ordered Sn0.5Ge0.5S2, two-dimensional crystal | SCAN | ionization potential (IP): 6.77 eV
SnGeNBr, two-dimensional crystal | HSEsol | ionization potential (IP): 5.75 eV
ordered Mg0.5Zn0.5O (11-20) (space group P3m1), 9.8 Å film | BLYP | ionization potential (IP): 5.51 eV
Mo3SeS5, sheet | HSE (remark: doubtful) | ionization potential (IP): 6.05 eV
BAs, (110) surface slab, about 14 Å thick, with N for the outermost As | r²SCAN | ionization potential (IP): 4.71 eV
Hg2GeO4 (space group Fddd), sheet, 1 layer | optB88-vdW | ionization potential (IP): 6.72 eV
Cd4ZnS3Se2 (space group Imm2), (100) surface, 6.2 Å film | GGA-PBEsol | ionization potential (IP): 5.82 eV
InS, two-dimensional crystal | r²SCAN | ionization potential (IP): 6.69 eV
Al3In2P3As2 (11-20) (space group R3m), 6.1 Å film | revPBE+D3(BJ) | ionization potential (IP): 5.24 eV
SnSSe (space group P3m1), two-dimensional crystal, 4 layers | HSE06@PBE (remark: doubtful) | ionization potential (IP): 6.67 eV
α-Sn (110), 4.7 Å film, hydrogen-capped | r²SCAN | ionization potential (IP): 5.11 eV
orthorhombic GeSe, two-dimensional crystal, 4 layers | rev-vdW-DF2 | ionization potential (IP): 4.73 eV; vs measured: GeSe (orthorhombic layered, Pnma): ionisation energy = 5.48 eV (XPS)